Volume: calculated and measured

CoC5H5O4NS·3H2O (P21): calculated: r2SCAN+rVV10 8.92 Å³/atom | experiment: 9.44 Å³/atom (293 K, diffraction)
orthorhombic CuFe2S3: calculated: r2SCANh 18.77 Å³/atom; r2SCAN meta-GGA 18.38 Å³/atom; r2SCAN+D4 18.09 Å³/atom; BEEF-vdW 18.82 Å³/atom; PBE+U 20.13 Å³/atom; DFT (PBE) 18.06 Å³/atom; rVV10 18.24 Å³/atom; PBE0 19.27 Å³/atom | experiment: 18.68 Å³/atom (diffraction); 18.65 Å³/atom (diffraction); 18.58 Å³/atom (diffraction); 18.59 Å³/atom (diffraction)
LaSiBO5 stillwellite (P3121): calculated: r2SCAN meta-GGA 11.46 Å³/atom | experiment: 11.43 Å³/atom (diffraction)
Mg8B5N10I (Imma): calculated: r2SCAN meta-GGA 14.72 Å³/atom | experiment: 14.76 Å³/atom (diffraction)
K4CrO4(NO3)2 (P21/c): calculated: r2SCAN meta-GGA 15.41 Å³/atom | experiment: 15.70 Å³/atom (293 K, diffraction)
BaZnSbF (P4/nmm): calculated: r2SCAN meta-GGA 24.2 Å³/atom; DFT (PBE) 24.7 Å³/atom; r2SCAN+rVV10 23.69 Å³/atom; vdW-DF-C09 22.91 Å³/atom; DFT-LDA 22.46 Å³/atom; DFT (PBEsol) 23.29 Å³/atom; HSE06 hybrid DFT 24.4 Å³/atom; PET-MAD-S 1.6+D3(BJ) (machine-learned potential) 23.59 Å³/atom | experiment: 24.08 Å³/atom (293 K, diffraction)
SbN2H6F5 (Pnma): calculated: r2SCAN+rVV10 8.77 Å³/atom | experiment: 9.15 Å³/atom (293 K, diffraction)
C8H6Cd2I4N4 (P21/c): calculated: r2SCAN+rVV10 16.24 Å³/atom | experiment: 16.58 Å³/atom (223 K, diffraction)